Compound  Space group  System  lab value  Theory  Remark  Result
Rh4Zn3Sn  #139  -  -  SCAN+rVV10  -  ΔE_f -0.50 eV/atom
Cu2ZnGeSTe3  Amm2  at 1.5 GPa  -  r2SCAN  -  DOS near E_F (about ±0.4 eV) 0.304 states/eV per atom
ordered Mg0.4Zn0.6S0.4Se0.6  #44  -  -  HSE06  -  theoretical lowest direct bandgap 2.981 eV; hole eff. mass (directional harmonic avg.) 0.534 m0
KHF2 (potassium acid fluoride)  #166  -  KHF2 (I4/mcm): volume = 13.68 Å³/atom (diffraction)  LDA  -  mean atomic volume 15.4 Å³ per atom
MnC18N5H16O4  #2  -  -  r2SCAN+rVV10  doubtful  hole eff. mass (directional harmonic avg.) 1.396 m0
NbAs (niobium monoarsenide)  #62  at the lattice parameters of MoAs  -  r2SCAN  -  DOS near E_F (about ±0.2 eV) 0.353 states/eV per atom
Mg5Hf3  I4/mmm  -  -  HSE06  -  ΔE_f 0.21 eV/atom
ordered Hg0.4Zn0.6S0.2Se0.8  #160  -  -  Stillinger-Weber (force field)  -  mean atomic volume 24.3 Å³ per atom